Calculated properties

chromium gallium nitride (Cr3GaN) (#115), wavelength: 633, thickness: 10 by r²SCAN, for the best-conducting or the mean polarisation (remark: above a zero of ε1 at 0.85 eV that is too damped to count) -> lowest plasmon excitation energy (polarization-averaged or polarized along the best-conducting direction) 15.12 eV
NaLa(CO3)2 (Pmc21) by r²SCAN+rVV10 -> modulus of rigidity 35 GPa, tensile modulus 91 GPa
Sb8S3 (#166) by vdW-DF3-opt2 -> calculated electronic band gap 0.00 eV
K2Cu(CO3)2 (#43) by r²SCAN+U (remark: not an altermagnet) -> spin polarisation of the current along its most favourable direction 0.00 %, max. AM spin splitting 0.00 eV, average altermagnetic spin splitting 0.000 eV
Cr4AlGeC2 (P-6m2), double counting: fixed, bands: r2scan, kelvin: 600 by r²SCAN+DMFT at 600 K with a fixed double counting -> spectral weight on magnetic ions normalised to the total at the poorer edge of the DMFT energy gap, assigned 0 if there is no gap or a broad band sets it 0.00 %
Zr3SiO8 (#121) by r²SCAN -> volume per atom 10.7 Å³/atom
intermetallic Fe4Pt (#87), double counting: fixed, bands: r2scan, kelvin: 600 by r²SCAN+DMFT at 600 K with a fixed double counting -> spectral weight on magnetic ions normalised to the total at the poorer edge of the DMFT energy gap, assigned 0 if there is no gap or a broad band sets it 0.00 %
L12-ordered CoNi3, double counting: fixed, bands: r2scan, kelvin: 600 by r²SCAN+DMFT at 600 K with a fixed double counting, paramagnetic -> band gap of the paramagnetic state from DMFT 0.0 eV, largest long-lived local moment along one axis in paramagnetic DMFT 0.97 μB
sodium barium aluminum hydride (NaBaAlH6) (#216) by r²SCAN -> E_form -0.41 eV atom⁻¹
potassium tin antimonide (KSnSb) (#186) by r²SCAN+rVV10 -> net magnetic moment μ 0.00 μ_B/atom
Ti2Ni (Fd-3m), (331) surface by r²SCAN -> specific surface energy 2.24 J m-2
(110)-oriented intermetallic Ti4PdZn surface (#123) by r²SCAN -> specific surface energy 2.10 J m-2
(301)-oriented CuSbSe surface (#62) by r²SCAN+rVV10 -> specific surface energy 0.47 J m-2
RuSi4P4 (#1) by r²SCAN+rVV10 -> net magnetic moment μ 0.00 μ_B/atom
magnesium boride (MgB4) (#62) by r²SCAN -> E_form -0.18 eV atom⁻¹; vs experimental value: formation enthalpy = -105.1 kJ/mol (298 K)
copper vanadium oxide (CuV4O11) (#8) by r²SCAN+U (remark: not an altermagnet) -> spin polarisation of the current along its most favourable direction 0.00 %, max. AM spin splitting 0.00 eV, average altermagnetic spin splitting 0.000 eV
D019 WIr3 (#194) by r²SCAN+rVV10 -> volume per atom 14.3 Å³/atom; vs experimental value: volume = 14.35 Å³/atom (diffraction)
AcFe2H6 (P6/mmm), (10-11) surface by r²SCAN -> vacuum work function 3.30 eV
ordered Hf0.5Zr1.5C (#164) by PBEsol -> mass density 7.91 g/cc, decomposition energy (negative if stable) 63 meV/atom, density of states at the Fermi energy 0.59 per eV per atom
hexagonal ZrO by r²SCAN -> volume per atom 12.9 Å³/atom; vs experimental value: ZrO (Fm-3m): volume = 12.33 Å³/atom (diffraction)
ordered CdTe0.8S0.2 (#156) by a photovoltaic cell's simulation (drift-diffusion, with HSE06's gap and AMSET on r²SCAN's bands) -> PCE under a 450 nm laser 11.1 %, fill factor (FF) under a 450 nm laser 71 %, short-circuit responsivity under a 450 nm laser 352 mA/W, Voc under 450 nm laser irradiation 0.44 V
CuBS2 (#122) by the RPA on the volume (on r²SCAN's orbitals) -> RPA equilibrium volume 14.14 Å³/atom
BaSrO2 (R-3m) by diffusion Monte Carlo on cohesion (with LDA's fixed nodes) -> diffusion Monte Carlo cohesive energy 5.16 eV atom⁻¹
calcium platinum silicide (CaPt2Si) (#180) by r²SCAN -> mass density 9.86 g/cc, decomposition energy (negative if stable) 12 meV/atom, atomization energy per atom 5.60 eV atom⁻¹, density of states at the Fermi energy 0.38 per eV per atom
CaSb2Te4 (#166) by r²SCAN+rVV10 -> E_form -0.60 eV atom⁻¹
La2CuFeO6 (P21/c) by r²SCAN -> bulk elastic modulus 166 GPa
MgHgTe2 (I-42d) by HSE06 -> calculated direct band gap 1.57 eV
intermetallic TaNi4Ir (#216) by r²SCAN -> maximum local magnetic moment 0.41 μB, μ_0M_s 0.27 T, magnitude of the spin polarisation of the Fermi-level density of states 19 %, energy advantage of parallel spin alignment over the best alternative arrangement 12 meV per magnetic atom
YTh2B6C3 (P6/mmm) by r²SCAN -> E_form -0.63 eV atom⁻¹
Ca2NbO4 (Pbam) by r²SCAN -> modulus of rigidity 62 GPa, tensile modulus 160 GPa
(110)-oriented CoSeS surface (#198) by r²SCAN -> specific surface energy 0.79 J m-2
Ag (#225) by r²SCAN -> modulus of rigidity 29.3 GPa, tensile modulus 80.3 GPa; vs experimental value: shear modulus = 27 GPa (isotropic), Young's modulus = 75.8 GPa (298 K)